alpha1-Cr2P2O7 (C2/c): theory against experiment

Volume. Calculations give 11.92 Å³/atom with r2SCAN+U. In the lab it is 11.83 Å³/atom (140 K, diffraction).